Computed values

MACE-MPA-0 (machine-learned potential) run on C15 Ni2La finished: volume = 16.6 Å^3/atom; vs measured: volume 15.86 Å³/atom (diffraction)
GW (G0W0@LDA) run on WMoSe2Te2 (space group P-6m2) (remark: doubtful) finished: calculated energy gap = 1.08 eV
LDA run on tetragonal strontium zirconium niobium oxide Sr2ZrNbO6 (space group P4/mmm, tetragonal) finished: volume = 13.2 Å^3/atom
PW91 run on Mg3Sb2 (space group P-3m1), -3% biaxial strain in the (10-10) plane, other dimensions held (remark: without LO-TO splitting) finished: highest Γ-point phonon frequency = 260 cm-1
PBE run on hexagonal potassium antimonide finished: density ρ = 2.247 g/cm3, nearest-neighbor distance averaged over all atoms = 3.568 Å, unit-cell parameter a = 6.125 Å, unit cell dimension c = 10.88 Å, mean bond length between the Sb site and its 11 nearest neighbours = 3.793 Å; vs measured: density 2.35 g/cm³ (hexagonal, calculated from crystal structure), a = 6.03, c = 10.69 Å (α)
PBE+D3(BJ) run on 4Hc-tantalum diselenide finished: unit-cell parameter a = 3.428 Å, unit cell dimension c = 24.82 Å, density ρ = 8.910 g/cm3, nearest-neighbor distance averaged over all atoms = 2.594 Å; vs measured: a = 3.436, c = 25.532 Å (4Hc); TaSe2 (2H, P63/mmc): density 8.669 g/cm³
r²SCAN run on trigonal lanthanum yttrium oxide (LaYO3) (space group P-3m1, trigonal) finished: calculated energy gap = 4.43 eV
PBEsol run on tetragonal AlGa4P2As3 (space group I-4m2, tetragonal) finished: density ρ = 4.547 g/cm3, nearest-neighbor distance averaged over all atoms = 2.402 Å, unit-cell parameter a = 3.940 Å, unit cell dimension c = 27.88 Å, mean bond length between the Ga site and its 4 nearest neighbours = 2.407 Å
LDA run on trigonal barium sodium sulfide BaNa2S2 (space group P-3m1, trigonal) finished: wavenumber of the lowest-lying optical phonon at the Brillouin zone centre (negative if imaginary) = 113.5 cm-1
MACE-MPA-0 (machine-learned potential) run on tetragonal potassium yttrium cobalt oxide KYCo2O6 (space group P4/mmm, tetragonal) finished: C44 = 79.03 GPa, VRH Poisson's ratio = 0.321, longitudinal sound velocity vl (polycrystalline) = 6.539 km s⁻¹, polycrystalline shear wave velocity = 3.361 km s⁻¹, θD from elastic constants = 503.3 K
PBEsol run on orthorhombic tin silicide SnSi11 (space group C222, orthorhombic), -0.75% equibiaxial strain in (001) finished: volume = 15.9 Å^3/atom
PBEsol run on hcp niobium finished: density ρ = 8.579 g/cm3, nearest-neighbor distance averaged over all atoms = 2.832 Å, unit-cell parameter a = 2.832 Å, unit cell dimension c = 5.176 Å, mean bond length between the Nb site and its 12 nearest neighbours = 2.947 Å; vs measured: Nb (cubic, Im-3m): density 8.57 g/cm³ (298 K)
r²SCAN run on hexagonal zirconium monosulfide (ZrS) (space group P63/mmc, hexagonal) finished: density ρ = 5.776 g/cm3, nearest-neighbor distance averaged over all atoms = 2.642 Å, unit-cell parameter a = 3.404 Å, unit cell dimension c = 7.065 Å, mean bond length between the S site and its 6 nearest neighbours = 2.642 Å
PBE+D4 run on CdHgSTe (space group Pmm2), +2% biaxial strain in the (001) plane finished: ΔE vs. the undeformed cell = 2.743 meV/atom, mean biaxial stress (tension positive) = 0.697 GPa
r²SCAN run on TiSiC2 (space group P3m1), on the lattice of HfSiC2 (remark: without LO-TO splitting) finished: highest Γ-point phonon frequency = 718 cm-1
r²SCAN run on tetragonal Th-Au-Al compound ThAu2Al2 (space group P4/nmm, tetragonal), +0.75% equibiaxial strain in (110) finished: lattice strain Δd/d0 of the (110) planes = -0.691 %